Within PET-OMAD-S (machine-learned potential), InSc3Al2N6 in P3m1 is found to have an arithmetic mean of the Voigt and Reuss shear moduli of 55.96 GPa, a Young's modulus (Voigt–Reuss–Hill average) of 149.8 GPa, a C11 of 247.4 GPa, a C12 of 110.7 GPa, a C13 of 94.24 GPa and a C33 of 298.0 GPa. AgScF4 in R-3m was studied in GGA-PBE, where its bulk modulus B equals 71 GPa. Mn3TeO6 in R-3 (uniaxial strain ∥ [11-20]: -0.5%) was studied in GGA-PBEsol, where its length of lattice vector c equals 10.72 Å, its calculated density equals 5.373 g cm⁻³, its mean NN distance equals 1.994 Å, its minimum first-shell distance around O equals 1.955 Å, its distance from oxygen to the furthest atom in its first coordination sphere equals 2.406 Å and its average transverse strain equals 0.189 %. Experiment gives unstrained Mn3TeO6 (Mg3TeO6 type, R-3) a density of 5.31 g/cm³ (X-ray density). Experiment gives unstrained Mn3TeO6 (R-3) a = 8.852, c = 10.65 Å (5 K, neutron powder diffraction). Within GGA-PBEsol, spinel LiMn2O4 is found to have a calculated VBM–CBM gap of 0.0 eV. Measurements on it find a band gap of 1.2 eV.